Computed values

DFT (r2SCAN) predicts that RaY2Si2S8 (Cc, #9) has a mean atomic volume of 24.3 Å³/atom. DFT (r2SCAN) gives Mg2FeRuP2 (Ibam, #72) a mean atomic volume of 14.9 Å³/atom. DFT (r2SCAN) predicts that Mg5RhAu2In2 (P4/mbm, #127) has a mean atomic volume of 20.0 Å³/atom. DFT (r2SCAN) gives Fe2PtGa (F-43m) a mean atomic volume of 13.3 Å³/atom. r2SCAN+rVV10 predicts that In2SiSe3 (P-1) has a mean atomic volume of 27.6 Å³/atom. DFT (r2SCAN) predicts that ZrAuZn2 (Cmcm, #63) has a mean atomic volume of 16.9 Å³/atom. DFT (r2SCAN) gives Ba2Ag3GaAl4 (P-4m2) a mean atomic volume of 23.5 Å³/atom. r2SCAN+rVV10 predicts that Tl2PbHgCl4 (C2/m, #12) has a mean atomic volume of 29.5 Å³/atom. DFT (r2SCAN) gives pyrite-type iridium ditelluride a mean atomic volume of 22.9 Å³/atom. Measurements on IrTe2 (C2) find a volume of 23.77 Å³/atom (100 K, diffraction). DFT (r2SCAN) gives VAgAu2 (P4/mmm, #123) a mean atomic volume of 16.7 Å³/atom. r2SCAN+rVV10 gives La6GaTe5 (C2/m, #12) a mean atomic volume of 33.5 Å³/atom. DFT (r2SCAN) predicts that K2AgAcF8 (P-1) has a mean atomic volume of 17.4 Å³/atom. DFT (r2SCAN) gives Zr2(AsO4)2(SO4) (Cc, #9) a mean atomic volume of 16.6 Å³/atom. DFT (r2SCAN) predicts that Ti8WGa2 (C2/m, #12) has a mean atomic volume of 16.5 Å³/atom. r2SCAN+rVV10 gives K7BiO2 (Cmmm) a mean atomic volume of 30.5 Å³/atom. DFT (r2SCAN) gives Rb2KThF8 (I-4m2, #119) a mean atomic volume of 19.7 Å³/atom.